DFT results

* Ca4BiTe2Br [I4/mmm], at 1 GPa: DFT-HSE06 relative change in volume ΔV/V0 -2.762 %
* La4Ga2Al4SnGe [Imm2]: HISS DOS within ~0.4 eV of EF 0.334 states/eV per atom
* N4 Nb1 Ti1 V2 [P3m1]: TPSS volume 11.2 Å3/atom
* Ag1 C1 La2 Ru1 [P4/mmm]: DFT-PBEsol E_f -0.23 eV/atom
* Co1 O6 Sn2 Zn1 [R3]: DFT-HSE06 magnetic moment per atom 0.30 Bohr magnetons per atom
* mercuric telluride [P4₂/mnm], +1.5% isotropic strain within the (001) plane: optPBE-vdW volume 40.2 Å3/atom; vs experimental value: unstrained HgTe (F-43m): volume 33.85 Å³/atom (diffraction)
* AgTaO3 [C2/m], -1.6% biaxial strain in the (010) plane: DFT-HSE06 calculated bandgap energy 3.35 eV
* Ag1 Ca2 Ga1 Se4 [I4̄2m]: DFT-PBEsol E_f -1.03 eV/atom